| Compound | Space group | Case | Functional | Remark | Result | measured |
|---|---|---|---|---|---|---|
| D023 Al₃Hf | - | - | PBE | - | volume per atom 17.2 Å3/atom | - |
| CsCl-type LaAg | Pm-3m | - | revTPSS | - | bulk modulus 56 GPa | bulk modulus 48.9 GPa (270 K, from measured elastic constants) |
| Sn₃Ce | Pm3̄m, No. 221 | - | PBE | - | elastic stiffness constant C33 88.5 GPa; elastic stiffness constant C44 42.2 GPa; elastic stiffness constant C66 42.2 GPa | - |
| rhombohedral Sb₂Te₃ | - | - | vdW-DF2 | - | longitudinal wave velocity vl 2.63 km s⁻¹; transverse sound velocity 1.52 km s⁻¹; ΘD 143 K | longitudinal speed of sound 2900 m/s (bulk reference value), transverse speed of sound 1.75 km/s (polycrystal, 300 K, resonant ultrasound), Debye temperature 162 K |
| LuCd₄O₁₀B₃ | Cm, No. 8 | - | rev-vdW-DF2 | - | E_form -2.13 eV atom⁻¹ | - |
| Cr₅B₃ | I4/mcm, No. 140 | - | vdW-DF3-opt2 | - | E_form -0.42 eV atom⁻¹ | formation enthalpy -0.3225 eV/atom (tetragonal, 298 K) |
| Cs2CrO4 | Pnma | - | revTPSS | - | E_form -2.00 eV atom⁻¹ | formation enthalpy -1429 kJ/mol (orthorhombic) |
| hematite (Fe₂O₃) | - | - | revTPSS | - | rigidity modulus μ of the isotropic aggregate 77.0 GPa; E_iso 203 GPa; orientation-averaged Poisson's ratio 0.319; elastic stiffness constant C11 305 GPa; elastic stiffness constant C12 145 GPa; elastic stiffness constant C13 128 GPa | shear modulus 95.2 GPa (hematite, isotropic polycrystalline average), Young's modulus 200 GPa (hematite, approximate), Poisson's ratio 0.311 (298 K), C11 355.9 GPa (single crystal, 298 K, ultrasonic) |
| hexagonal GaInO₃ | - | - | vdW-DF-cx | - | volume per atom 11.6 Å3/atom | volume 11.42 Å³/atom (diffraction) |
| rock-salt EuSe | - | - | LAK | - | local spin moment on Eu 6.88 Bohr magnetons | ordered moment 6.96 μB (NaCl type, for Eu, extrapolated to 0 K) |
| half-Heusler TiCoSb | F-43m | - | vdW-DF2 | - | magnetic moment 0.00 μB/atom | - |
| γ-CuI | - | - | r2SCAN+rVV10, corrected for spin-orbit coupling | - | E_form -0.15 eV atom⁻¹ | formation enthalpy -67.9 kJ/mol, or -0.352 eV/atom (298.15 K) |
| scheelite-type MoBaO₄ | I4₁/a, No. 88 | on the r2SCAN structure | G0W0 from HSE06 | - | calculated smallest valence-to-conduction band separation at the same k-point 6.96 eV | optical gap 4.47 eV (scheelite, powder, ball-milled 30 min at 850 rpm, crystallite size 27 nm, UV-Vis absorption) |
| CuHgSe₂O₆ | P2₁/c, No. 14 | - | HSE06 | - | local spin moment on Cu 0.75 Bohr magnetons | - |
| geikielite (TiMgO₃) | - | - | r2SCANh | - | bulk modulus 184 GPa | bulk modulus 161 GPa (single crystal, high-pressure single-crystal X-ray diffraction) |
| chromite (Cr₂FeO₄) | - | - | rev-vdW-DF2 | - | elastic stiffness constant C33 248 GPa; elastic stiffness constant C44 70.7 GPa; elastic stiffness constant C66 70.7 GPa | C44 116.7 GPa (chromite, single crystal, 298 K) |
| B1 KI | - | - | HSE06 | - | elastic stiffness constant C33 25.4 GPa; elastic stiffness constant C44 3.9 GPa; elastic stiffness constant C66 3.9 GPa | C44 3.69 GPa (fcc, single crystal, 300 K, adiabatic, ultrasonic) |
| Al₅Er₃O₁₂ garnet | - | - | revPBE+D3 | - | cell parameter a 11.970 Å | a = 11.983 Å (295 K, diffraction) |
| TlSe-type TlS | - | - | HSEsol | - | calculated smallest valence-to-conduction band separation at the same k-point 1.33 eV | TlS (TlS II, α-NaFeO2 type, R-3m): optical gap 1.0 eV (298 K, metastable high-pressure phase, measured at ambient pressure; approximate, ±0.1 eV, optical absorption) |
| sulvanite NbCu₃Se₄ | - | - | PBE0 | - | cell parameter a 5.734 Å | a = 5.654 Å (powder) |
| Be | P6₃/mmc, No. 194 | - | rVV10 | the same as without the splitting, since it has no polar mode | highest Γ-point phonon frequency including LO-TO splitting 715 1/cm | - |
| monoclinic Mo₃Al₂O₁₂ | - | - | HSE06 | - | calculated smallest valence-to-conduction band separation at the same k-point 5.47 eV | - |
| MoF5 | C2/m | - | optB86b-vdW | - | volume per atom 14.3 Å3/atom | volume 14.65 Å³/atom (diffraction) |
| Dy4GaSbS9 | Aea2 | - | B3LYP | 4f levels left out | calculated band-gap energy 3.55 eV | band gap 2.58 eV (orthorhombic) |